Task: estimate the DFT-PBEsol result for α-tungsten monoboride.
Answer: density of states within about 0.2 eV of the Fermi level 0.297 states/eV per atom

In the lab, BaMn2Sb2 (I4/mmm) shows an ordered moment of 3.83 μB (for Mn, at 6 K, by neutron diffraction, on a single crystal).
Task: estimate the WC result for BaMn₂Sb₂ (space group I4/mmm) (remark: not the ground state).
Answer: density of states within about 0.2 eV of the Fermi level 0.885 states/eV per atom, spin polarisation near the Fermi level -39.06 % and largest spin moment on one atom 3.276 μB